First-principles data

- hexagonal ScB3S6 [#176]: r2SCAN+rVV10 ΔHf -0.87 eV atom⁻¹
- VTlH [P-1]: r²SCAN ΔHf -0.12 eV atom⁻¹
- triclinic VSn [#2]: r²SCAN ΔHf -0.05 eV atom⁻¹
- orthorhombic FeS [#36]: r2SCAN+rVV10 ΔHf -0.51 eV atom⁻¹ [measured: FeS (phase not stated): formation enthalpy -95.06 kJ/mol (298 K)]
- tetragonal Cu3Be2O5 [#131]: HSE06 ΔHf -1.54 eV atom⁻¹
- trigonal Pd5Te4 [#150]: r2SCAN+rVV10 ΔHf -0.32 eV atom⁻¹
- monoclinic LaSmSiO5 [#15]: r²SCAN ΔHf -3.59 eV atom⁻¹
- orthorhombic W4B [#63]: r²SCAN ΔHf -0.02 eV atom⁻¹
- cubic Nb4Co2N [#227]: r²SCAN ΔHf -0.53 eV atom⁻¹
- monoclinic BaCr2Te4 [#12]: r²SCAN ΔHf -0.89 eV atom⁻¹
- tetragonal LiV2OF7 [#116]: r2SCAN+U+rVV10 ΔHf -2.92 eV atom⁻¹
- orthorhombic BaZn5O [#63], no spin: r²SCAN ΔHf -0.76 eV atom⁻¹
- monoclinic Bi4Fe2O9 [#5]: r2SCAN+rVV10 ΔHf -1.38 eV atom⁻¹
- trigonal Ge5C2F2 [#164]: r2SCAN+rVV10 ΔHf -0.63 eV atom⁻¹
- Sn3GeTe4 [R3m]: r2SCAN+rVV10 ΔHf -0.21 eV atom⁻¹
- trigonal Au3Ru2Mo3O15 [#143]: r²SCAN ΔHf -1.33 eV atom⁻¹
- orthorhombic Sr3La2As4 [#36]: r²SCAN ΔHf -1.51 eV atom⁻¹
- orthorhombic IrAsS3 [#62]: r2SCAN+rVV10 ΔHf -0.36 eV atom⁻¹
- Zr2Ga [I4/mcm]: r²SCAN ΔHf -0.53 eV atom⁻¹ [measured: formation enthalpy -160.2 kJ/mol, or -0.5535 eV/atom (powder, high-temperature direct synthesis calorimetry)]
- orthorhombic Sr5GeAs2 [#36], no spin: r²SCAN ΔHf -1.06 eV atom⁻¹
- monoclinic GaNbSbO5 [#15]: r2SCAN+rVV10 ΔHf -2.21 eV atom⁻¹
- monoclinic Cr2SnTe5 [#12]: r2SCAN+rVV10 ΔHf -0.33 eV atom⁻¹
- CaTi2V2N5 [C2/m]: PBEsol ΔHf -1.34 eV atom⁻¹
- VCr2Cu [Cmme]: r²SCAN ΔHf 0.04 eV atom⁻¹